crystal	symmetry	case	theory	remark	result	expt.
Y4Te3SeS3	C2	-	DFT-HSE06	doubtful: it includes the strain energy of another functional's geometry	ΔE_mix vs. C2/m Y4Te3S4 and C2/m Y4Te3Se4 3.472 meV per atom	-
Sc2SiGeS6	R3	-	MACE-MPA-0+D3(BJ) (machine-learned potential)	-	lowest zone-center optical phonon frequency (negative if imaginary) 98.72 cm^-1	-
ZrS2	R-3m	-0.5% biaxial strain in the (0001) plane	r²SCAN+D3(BJ)	-	volume per atom 22.8 Å³ per atom	-
NiCoSi2	P21	on the lattice of IrCoSi2	optB88-vdW	-	mean density of states in a window of roughly ±0.2 eV centred on E_F 0.467 states/eV per atom	-
Hg6S2Se3Te	P3m1	-	PBE0	doubtful: the run may have ended in a false, metastable or unconverged electronic or spin state	computed E_gap 0.75 eV	-
TiPtZn	Cmcm	-	r²SCAN+D3(BJ)+SOC	-	volume per atom 15.1 Å³ per atom	-
LuTiAl6	P-6m2	-	DFT-HSE06	-	computed E_gap 0.00 eV	-
ZnSe	R3m	-	DFT-PBEsol	without LO-TO splitting	ω_max(Γ) 241 cm^-1	ZnSe (zincblende, F-43m): highest zone-centre phonon = 207 cm⁻¹ (Raman scattering)